At the GW (G0W0@HSE06) level, LaMoO₄Cl (lanthanum chloride molybdate) [Pc, no. 7] (start: HSE06) shows a theoretical E_gap of 5.67 eV. According to r2SCAN+rVV10, Cs₄HgAs₂ [R3̄m, no. 166] has an E_form of -0.58 eV atom⁻¹. According to HSE06, NaMn₄HO₄ [I4̄, no. 82] has a cell volume per atom of 13.3 Å3/atom. At the r2SCAN level, LuAg [Pm3̄m, no. 221] (element: H) shows an average binding energy of inserted H of 0.22 eV. At the r2SCAN linear response, mean field level, GaMoO3 [R-3] (transition: Néel) shows a T_N^MFA (linear response) of 1949 K. At the HSE06 level, YCu3S3 [R-3] shows an E_form of -1.05 eV atom⁻¹. At the r2SCAN+U level, UTi2O6 [C2/m] shows a cell volume per atom of 12.6 Å3/atom. Measurements on it find a volume of 12.45 Å³/atom (diffraction). At the r2SCAN level, NaNO₃ (nitrate of soda) [P6₃/m, no. 176] shows a magnetization M of 0.00 μ_B/atom. At the r2SCAN level, YRu₃B₂ [P6/mmm, no. 191] shows a magnetization M of 0.00 μ_B/atom. According to r2SCAN, Li₃Lu₃Sn₂Ge [P6̄2m, no. 189] (spin polarization neglected) has an E_form of -0.67 eV atom⁻¹. At the r2SCAN level, K3Ag(PO4)2 [C2/m] shows a density ρ of 3.46 g/cc, an energy relative to competing phases of 63 meV per atom and an E_coh per atom of 4.48 eV atom⁻¹. According to vdW-DF-cx, MgAl₂H₈ (magnesium aluminium hydride) [P1, no. 1] (spin polarization neglected) has an E_form of -0.01 eV atom⁻¹. As measured, MgAl2H8 (P-3m1) has a formation enthalpy of -96.6 kJ/mol, or -0.091 eV/atom (single crystal).